DFT results

When neutral Vac_Al in MgGa6Al (P4/mmm) (32-atom cell, from the pure elements) is calculated with DFT-LDA (remark: doubtful: it includes the strain energy of another functional's geometry), the formation energy is 0.14 eV. When Ag2AsS3 (Imm2) is calculated with r²SCAN, the formation energy per atom is -0.15 eV/atom. When Nb4TeSe3S4 (Pm) is calculated with SCAN+rVV10 (remark: doubtful: it includes the strain energy of another functional's geometry), the energy relative to the composition-weighted average of NbSeS and NbTeS in their R3m forms is -4.079 meV/atom. We ran r²SCAN on H_O (site 3 of 3) in thortveitite-type Sc2Si2O7 (1 in 21) and found that its substitution energy is 6.84 eV. We ran HISS on a (100) slab of Cs2RbNbOF5 (I4mm) (13.3 Å film) and found that its E_vac − EF is 1.56 eV. We ran optB88-vdW on Sc2IrBiO8 (Cmmm) (remark: not the ground state; doubtful: the moment doesn't fit the electron count, so bands are partly filled on this k-mesh) and found that its maximum local spin moment is 0.887 Bohr magnetons. We ran SevenNet-l3i5 (machine-learned potential) on fergusonite LaNbO4 (remark: doubtful) and found that its V/N is 14.5 A^3/atom. As measured, it has a volume of 13.95 Å³/atom (diffraction). When a (11-20) slab of Y2SSeH2 (P-3m1) (7.5 Å film) is calculated with HSE, the film thickness measured between the outermost atomic centers is 6.050 angstrom and the separation of the closest pair of atoms is 2.031 angstrom. When a (10-10)-oriented film of Mg3Ir2PdIn3 (about 13 Å thick (on the ordered crystal's own axes), with Hg for the outermost In) is calculated with SOGGA, the density of states N(E) averaged over approximately EF ± 0.2 eV is 0.470 states/eV per atom. When Ag4In4Te7Se (P1) is calculated with HSE, the calculated band gap is 0.67 eV. We ran HSE on Cs2YbCl4 (I4/mmm) and found that its unit-cell parameter a is 5.463 angstrom, its unit-cell edge length c is 17.42 angstrom, its crystal density is 3.708 g/cm3, its mean NN distance is 2.945 angstrom and its separation of the closest pair of atoms is 2.732 angstrom. We ran PBEsol+SOC on the (010) surface of Fe2P2O7 (C2/m) (4.0 Å film) and found that its calculated band gap is 0.60 eV. When a (11-20) slab of InAlPSb (P3m1) (10.6 Å film) is calculated with GGA-PBEsol, the ionization potential (IP) is 4.82 eV. We ran HSE on Cd4AlGa3As4S4 (R3m) and found that its crystal density is 4.807 g/cm3, its mean NN distance is 2.418 angstrom, its unit-cell parameter a is 8.124 angstrom, its unit-cell edge length c is 20.19 angstrom, its mean nearest-neighbour (NN) distance of gallium for a coordination number of 4 is 2.435 angstrom and its mean nearest-neighbour (NN) distance of aluminum for a coordination number of 4 is 2.423 angstrom. When Ta2Nb4As3P3 (P1) is calculated with r2SCAN+SOC, the density of states N(E) averaged over approximately EF ± 0.4 eV is 0.210 states/eV per atom. We ran r²SCAN on CaGeP2O8 (C2/c) and found that its unit-cell parameter a is 15.70 angstrom, its unit-cell parameter b is 5.084 angstrom and its unit-cell edge length c is 7.782 angstrom. We ran GGA-PBEsol on Ni_Rh (4-fold site) in Mg2Rh5AlB2 (P4/mbm) (10% Ni) and found that its density of states N(E) averaged over approximately EF ± 0.4 eV is 0.286 states/eV per atom. We ran r²SCAN on neutral Cu_i in CdZn7Se2Te6 (Pmm2) (32-atom cell, from the pure elements) and found that its formation energy is 2.40 eV. When a (100) slab of BaMnP (P4/nmm) (9.4 Å film) is calculated with HSE (remark: doubtful: it includes the strain energy of another functional's geometry), the γ_surf is 0.68 J m-2. When a neutral La-on-Pt antisite (4-fold site) in La2Pt3InGe4 (P-4m2) (30-atom cell) is calculated with r2SCAN+SOC, the density of states N(E) averaged over approximately EF ± 0.4 eV is 0.373 states/eV per atom. When Sc3SiTe2 (C2/m) is calculated with HSE, the calculated band gap is 0.00 eV. When neutral Vac_N in HgC4N2H4Br2 (C2/m) (26-atom cell) is calculated with HSE06+D3(BJ), the calculated largest spacing between adjacent energy levels near the Fermi level is 1.762 eV, the calculated gap between the highest occupied and lowest unoccupied levels is 1.634 eV, the M_tot per cell is 1 Bohr magnetons and the maximum local spin moment is 0.255 Bohr magnetons. When neutral Zn_Nb in TiNbPdZn (P4mm) (32-atom cell, from the pure elements) is calculated with PET-OMAD-S (machine-learned potential), the formation energy is -0.09 eV. We ran r²SCAN on neutral Vac_P (site 3 of 4) in Ga5AlP6 (Pmm2) (24-atom cell) (remark: doubtful: the moment doesn't fit the electron count, so bands are partly filled on this k-mesh) and found that its M_tot per cell is 0.889 Bohr magnetons and its maximum local spin moment is 0.105 Bohr magnetons. When the (110) surface of Li4UO5 (I4/m) (18.9 Å film) is calculated with TASK, the ionization potential (IP) is 5.43 eV. When CsRbInBiI6 (F-43m) is calculated with HSE, the formation energy per atom is -1.05 eV/atom. We ran GGA-PBEsol on a neutral P interstitial in In2Ga4P3As3 (P-4m2) (24-atom cell, from the pure elements) and found that its formation energy is 2.64 eV. When a two-dimensional crystal of InRhBr6 (C2) (1 layer) is calculated with r2SCAN+D3(BJ) (remark: doubtful), the hole eff. mass (directional harmonic avg.) is 5.488 m_e. When a (010) slab of RbAu2PSe4 (I222) (12.0 Å film) is calculated with DFT-LDA, the γ_surf is 0.19 J m-2. We ran HSE on Si_Ge in wurtzite-derived MgGeN2 (1 in 8) and found that its calculated largest spacing between adjacent energy levels near the Fermi level is 4.399 eV and its calculated gap between the highest occupied and lowest unoccupied levels is 4.399 eV. Measurements on MgGeN2 (Pna21) find a band gap of 4.28 eV (film, optical transmittance). When CsRbSnBr6 (F-43m) is calculated with MACE-MPA-0+D3(BJ) (machine-learned potential), the Voigt–Reuss–Hill shear modulus is 6.78 GPa, the Hill-averaged Young's modulus is 16.96 GPa, the largest normal-mode wavenumber at the simulation cell's Brillouin-zone center is 206.7 cm⁻¹, the energy relative to the composition-weighted average of Rb2SnBr6 and Cs2SnBr6 in their Fm-3m forms is 1.076 meV/atom, the isotropic Poisson ratio (VRH) is 0.251 and the isotropic aggregate VP is 2.167 km s⁻¹. We ran HSE on neutral Vac_La (site 1 of 2) in La2Y3LuO9 (P3m1) (45-atom cell, from the pure elements) (remark: doubtful: it includes the strain energy of another functional's geometry) and found that its formation energy is 14.67 eV.